- Hf$_{6}$CO (P312, no. 149): MACE-MPA-0 (machine-learned potential) (remark: without LO-TO splitting) top optical phonon 451 cm⁻¹
- InGaAs$_{2}$ (P3m1, no. 156), -0.5% biaxial strain in the (0001) plane: PET-OMat-S (machine-learned potential) (remark: without LO-TO splitting) top optical phonon 230 cm⁻¹
- GaAlAsSb (R3m, no. 160), +0.8% biaxial strain in the (0001) plane: PET-OMAD-S (machine-learned potential) (remark: without LO-TO splitting) top optical phonon 349 cm⁻¹
- B$_{2}$NP (R3m, no. 160), +1% biaxial strain in the (0001) plane: PBE (remark: without LO-TO splitting) top optical phonon 968 cm⁻¹
- BaMgTi2O6 (R3m): r²SCAN (remark: without LO-TO splitting) top optical phonon 836 cm⁻¹
- Zn$_{2}$SeTe (R3m, no. 160): Stillinger-Weber (force field) (remark: without LO-TO splitting) top optical phonon 314 cm⁻¹
- ferroelectric lithium niobate (R3c, no. 161), -1.5% uniaxial strain along [11-20]: PBE (remark: without LO-TO splitting) top optical phonon 860 cm⁻¹ [lab value: unstrained LiNbO3 (R-3): highest zone-centre phonon 738 cm⁻¹ (powder, Raman scattering)]
- IrSn$_{2}$ (Fm$\bar{3}$m, no. 225), at 1 GPa: PBE (remark: without LO-TO splitting) top optical phonon 148 cm⁻¹
- CuAu-ordered InGaP$_{2}$: PW91 (remark: without LO-TO splitting) top optical phonon 330 cm⁻¹ [lab value: InGaP2 (alloy, F-43m): highest zone-centre phonon 372 cm⁻¹ (infrared transmission)]
- Fe$_{3}$Co$_{2}$Pd (P$\bar{3}$m1, no. 164): EAM (force field) (remark: without LO-TO splitting) top optical phonon 287 cm⁻¹
- CsRbAgAsCl$_{6}$ (F$\bar{4}$3m, no. 216): MACE-MPA-0 (machine-learned potential) (remark: without LO-TO splitting) top optical phonon 258 cm⁻¹
- cubic lead titanate (Pm$\bar{3}$m, no. 221): SevenNet-l3i5 (machine-learned potential) (remark: without LO-TO splitting) top optical phonon 470 cm⁻¹ [lab value: PbTiO3 (tetragonal, P4mm): highest zone-centre phonon 794 cm⁻¹ (single crystal, A1(LO3) mode, Raman)]
- KF (Fm-3m): PBE+D3(BJ) (remark: doubtful; without LO-TO splitting) top optical phonon 165 cm⁻¹ [lab value: highest zone-centre phonon 185.8 cm⁻¹]
- AgLiClBr (P3m1, no. 156), +3% biaxial strain in the (10-10) plane: PET-OMAD-S (machine-learned potential) (remark: without LO-TO splitting) top optical phonon 281 cm⁻¹
- CdHgS$_{2}$ (P3m1, no. 156), +2.4% biaxial strain in the (10-10) plane: LDA (remark: without LO-TO splitting) top optical phonon 294 cm⁻¹
- NiAs-type PtSb: PBE (remark: without LO-TO splitting) top optical phonon 176 cm⁻¹